First-principles data

Rb3At2IBr3Cl3 (space group Cm) was studied in DFT (PBEsol), where its lowest ω_opt(Γ) (< 0 if imaginary) equals 21.72 cm⁻¹, its average electronic part of the relative permittivity equals 3.747 and its directionally averaged long-wavelength refractive index equals 1.936. SnPt3O8 (space group C2/m, No. 12) was studied in hybrid DFT (HSE06), where its computed electronic band gap equals 1.8 eV. Within DFT (r2SCAN), ScHf2N2 (space group Immm, No. 71) (in the ScTi2N2 lattice) is found to have a total EPC strength λ of 0.584 and an electronic mean free path ℓ at 300 K of 4.481 nm. KLiTe (space group Pnma) was studied in DFT (PBEsol), where its E_f equals -1.0 eV/atom. Within r2SCAN0, MgGa2O4 (space group Cmcm) is found to have a V/N of 9 Å³ per atom. Within PET-OMAD-S (machine-learned potential), PdSi2 (space group Fm-3m) is found to have a lowest ω_opt(Γ) (< 0 if imaginary) of 252.9 cm⁻¹. Within rMS-RPBEl, LaAuZn2 (space group R3m, No. 160) is found to have an electronic density of states near the Fermi level (within about 0.2 eV) of 0.880 states/eV per atom and a mean Fermi velocity ⟨vF⟩ of 3.780 10⁵ m/s. Within AM05, Sn6SeTe5 (space group C2/m, No. 12) is found to have a computed electronic band gap of 0.0 eV. Cd4S3Te (space group Cm, No. 8) was studied in DFT (PBEsol), where its E_f equals -0.5 eV/atom. MgRh2Al (space group Fm-3m, No. 225) was studied in N12, where its V/N equals 14 Å³ per atom. Within hybrid DFT (HSE06), anti-CdI2-type Ti2O ([1-100] axis strained uniaxially by -1%) is found to have a lowest ω_opt(Γ) (< 0 if imaginary) of 181.1 cm⁻¹. Within DFT (r2SCAN), YRh (space group P21/m) is found to have a computed electronic band gap of 0.0 eV. Within DFT (r2SCAN), KLaZr2O6 (space group Imm2) (remark: doubtful) is found to have a hole effective mass (harmonic mean over directions) of 4.757 m₀. spinel Ni2GeO4 (-1% equibiaxial strain in (001)) was studied in PBEsol0, where its total magnetic moment per atom equals 0.6 μB/atom. PtB2O4 (space group C2/c, No. 15) was studied in r2SCAN+rVV10, where its E_f equals -1.7 eV/atom. Within HSE06+D3(BJ), orthorhombic CuGeO3 (space group Pmma, No. 51) (+0.5% equibiaxial strain in (001)) (remark: not the ground state; without LO-TO splitting) is found to have a highest-frequency Γ mode without LO–TO splitting of 901 cm⁻¹. Experimentally, unstrained CuGeO3 (orthorhombic, Pmma) has a highest zone-centre phonon of 880 cm⁻¹ (powder, 300 K, FT-Raman spectroscopy). Y2Mn2Ga (space group Cmmm) was studied in hybrid DFT (HSE06), where its θD from elastic constants equals 273.2 K. Within SevenNet-0 (machine-learned potential), TiAl2 (space group P2_1/m, No. 11) is found to have a V/N of 16 Å³ per atom. Measurements on TiAl2 (Cmmm) find a volume of 16.09 Å³/atom (diffraction). Within PET-OMat-S (machine-learned potential), Sc2CH2 (space group P-3m1) (+1% biaxial strain in the (0001) plane, other dimensions held) (remark: without LO-TO splitting) is found to have a highest-frequency Γ mode without LO–TO splitting of 1108 cm⁻¹. Within rev-vdW-DF2, SnSTe (space group C2/m, No. 12) (+0.8% equibiaxial strain in (100)) is found to have an electronic density of states near the Fermi level (within about 0.2 eV) of 0.314 states/eV per atom, a strain energy per atom of 0.985 meV per atom and a mean in-plane normal stress in the tension-positive convention of 0.573 GPa. Within rVV10, VMoSSe3 (space group P3m1, No. 156) (remark: without LO-TO splitting) is found to have a highest-frequency Γ mode without LO–TO splitting of 403 cm⁻¹. Within OFR2, A15 Nb3Ge (space group Pm-3n) (+3% uniaxial strain along [001]) is found to have a V/N of 17 Å³ per atom. Experiment gives unstrained Nb3Ge (Pm-3n) a volume of 17.25 Å³/atom (diffraction). Within hybrid DFT (HSE06), Cu2Ga2STe3 (space group C2, No. 5) (sheared by +3.6% between the [100] and [010] axes) is found to have a lowest ω_opt(Γ) (< 0 if imaginary) of 61.14 cm⁻¹. Within hybrid DFT (HSE06), Nb4Co3Ir (space group I4/mmm, No. 139) is found to have a lowest ω_opt(Γ) (< 0 if imaginary) of -32.91 cm⁻¹. BaPb3S4 (space group Cmmm) was studied in DFT (r2SCAN), where its V/N equals 28 Å³ per atom. Ga4Al2As5Sb (space group P3m1, No. 156) was studied in B3PW91, where its computed electronic band gap equals 1.1 eV. CsLiTeBrCl5 (space group P1, No. 1) was studied in DFT (r2SCAN) (remark: doubtful), where its hole effective mass (harmonic mean over directions) equals 8.496 m₀. Ca2N2F (space group C2/c, No. 15) was studied in DFT (r2SCAN), where its E_f equals -1.8 eV/atom. Within HSE03, Hf2AlSi2 (space group Immm, No. 71) (+1.6% equibiaxial strain in (010)) is found to have a V/N of 17 Å³ per atom. Within DFT-LDA, Ag4C2S3O3 (space group Pm, No. 6) (remark: doubtful: it includes the strain energy of another functional's geometry) is found to have an alloy formation enthalpy from the P21/m parent compounds Ag2CO3 and Ag2CS3 of 3.403 meV per atom. RbMgSbCl6 (space group P312) was studied in DFT (r2SCAN), where its electron effective mass equals 1.44 m₀. Within SevenNet-0 (machine-learned potential), Cs3KH4O4 (space group P1, No. 1) is found to have an isotropic aggregate VS of 1.606 km/s and a θD from elastic constants of 202.6 K.